PET-OMAD-S (machine-learned potential) run on B1 Ga5 In1 N7 [R3m] finished: lowest q = 0 optical phonon frequency ν_opt (minus sign if imaginary) = 54.27 cm⁻¹
r2SCAN meta-GGA run on Pd3 V1 [P63/mmc] finished: C13 = 119.2 GPa, C33 = 324.8 GPa, C44 = 44.18 GPa, max. atomic spin moment ms = 1.428 μB, mL (most magnetic element) = 0.004 μB, Poisson's ratio from the Hill-averaged bulk and shear moduli = 0.343
PBEsol+SOC run on Mo1 Re1 Te4 [P-6m2] (remark: doubtful: the average over energy may be far from the value at the Fermi level itself, and can even change the other way) finished: density of states within about 0.2 eV of the Fermi energy = 0.559 states/eV per atom
MS1 run on CrB-type ScSi finished: density of states within about 0.2 eV of the Fermi energy = 0.487 states/eV per atom, Fermi velocity averaged over the Fermi surface = 4.619 10⁵ m/s
r2SCAN meta-GGA run on Co1 Ni4 Pt5 [P4/mmm], strained +1.8% in shear between [110] and [001] finished: density of states within about 0.2 eV of the Fermi energy = 0.959 states/eV per atom, spin polarization around the Fermi energy = -61.43 %, max. atomic spin moment ms = 2.139 μB
DFT (PBEsol) run on Ag1 Ca1 Sb1 [Pnma], (001) in-plane biaxial strain of +1% finished: reflectivity at 589 nm = 48.17 %, index of refraction at 589 nm = 4.567, imaginary refractive index (589 nm) = 2.063, index of refraction at 193 nm = 1.242, imaginary refractive index (193 nm) = 1.802
HSE06 hybrid DFT run on Cu7Cd [Fm-3m], on the lattice of Cu7In finished: bulk elastic modulus = 107 GPa
rev-vdW-DF2 run on Nb1 S2 Ta1 Te2 [P3m1] finished: density of states within about 0.4 eV of the Fermi energy = 0.787 states/eV per atom
MACE-MPA-0 (machine-learned potential) run on As1 Bi2 Ge8 P3 [Pm] (remark: without LO-TO splitting) finished: ω_max(Γ) = 204 cm⁻¹
r2SCAN+SOC run on Cd1 Mg1 S1 Se1 [R3m] finished: CBM effective mass = 0.19 m₀
r2SCAN meta-GGA run on Ag2 Mg1 Se3 Si1 Te1 [Cm], Cm atomic arrangement with 50% mixed pairs finished: ΔHf = -0.44 eV/atom
HSE06 hybrid DFT run on EuMg5 [P6/mmm] (remark: without LO-TO splitting) finished: ω_max(Γ) = 282 cm⁻¹
DFT (PBEsol) run on γ-MnS [P63mc] (remark: not the ground state) finished: volume per atom = 21.3 Å³/atom; vs expt.: MnS (F-43m): volume 21.95 Å³/atom (diffraction)
MS1 run on Al1 Ir1 Ta1 Tc1 [P42/mmc] finished: volume per atom = 14.7 Å³/atom
HSE06 hybrid DFT run on Ga2 Ir2 La1 [P4/nmm] finished: volume per atom = 18.9 Å³/atom
r2SCAN meta-GGA run on Al4 Ga2 P7 Sb1 [Imm2] finished: theoretical density = 3.204 g/cc, avg. NN distance rNN = 2.393 Å, lattice constant a = 3.891 Å, b-axis length = 3.893 Å, unit-cell edge length c = 40.10 Å, average of the 4 shortest interatomic distances from the Sb site = 2.719 Å
SCAN+rVV10 run on Na2Li2CaBi2 [R-3m] finished: calculated energy gap = 0.74 eV
PBEsol+DMFT run on TiIr2Ni [I-4m2] finished: largest local d moment surviving at long times in the paramagnet = 0.099 μB, max. instantaneous d moment = 1.573 μB, quasiparticle mass enhancement = 1.137
DFT-LDA run on SrPdAs [P-6m2] finished: Fermi velocity averaged over the Fermi surface = 5.512 10⁵ m/s
MACE-MPA-0 (machine-learned potential) run on Os3 Ru1 Ta12 [I4/mmm] finished: ΔHf = -0.28 eV/atom
vdW-DF run on MgCd3Se4 [C2/m], +1% uniaxial strain along [100] finished: density of states within about 0.2 eV of the Fermi energy = 0.062 states/eV per atom
DFT (PBEsol) run on Nb2Ru [I4/mcm] (remark: without LO-TO splitting) finished: ω_max(Γ) = 273 cm⁻¹
HSE06+D3 run on C10H6Se2 [P-1], (001) in-plane biaxial strain of +2% finished: longest center-to-vertex distance in the C coordination polyhedron = 1.437 Å
r2SCAN meta-GGA run on Ir3Si [I4/mcm], -1% biaxial strain in the (110) plane (remark: doubtful: the average over energy may be far from the value at the Fermi level itself, and can even change the other way) finished: density of states within about 0.2 eV of the Fermi energy = 0.533 states/eV per atom
TPSS run on Hf3CN2 [C2/m] finished: density of states within about 0.4 eV of the Fermi energy = 0.259 states/eV per atom
DFT (PBEsol) run on Hf2ZrNi4Si4 [Immm], +1% uniaxial strain along [001] finished: volume per atom = 13.8 Å³/atom
HSE06 hybrid DFT run on Br2 Cl1 Cs3 [P-3m1] finished: calculated min. direct gap = 5.535 eV, isotropic shear modulus μ (Hill approximation) = 5.63 GPa, Young's modulus (Voigt–Reuss–Hill average) = 14.52 GPa, C11 = 18.57 GPa, C12 = 6.78 GPa, C13 = 9.16 GPa
WC run on Cr1 Pt6 Tl1 [P4/mmm] finished: density of states within about 0.2 eV of the Fermi energy = 1.098 states/eV per atom, spin polarization around the Fermi energy = 45.97 %, max. atomic spin moment ms = 2.297 μB, MCA energy (positive for easy-axis anisotropy) = -0.098 meV/atom, MAE density (easy axis if positive) = -1.017 MJ/m³, mL (most magnetic element) = 0.151 μB
r2SCAN meta-GGA run on Ag5 Ca4 Sr1 [P4/mmm] finished: volume per atom = 26.0 Å³/atom
r2SCAN+rVV10 run on Nb2Co2GaBi [I-42d] finished: volume per atom = 16.8 Å³/atom
MS0 run on C7H6As2 [P21], constrained to the C7H6P2 lattice (remark: doubtful) finished: mh* (harmonic average over directions) = 2.408 m₀
HSE06 hybrid DFT run on Te4 Ti3 [R-3], (0001) in-plane biaxial strain of +1% finished: elastic strain energy = 0.250 meV/atom, mean in-plane stress σ∥ (positive = tensile) = 0.431 GPa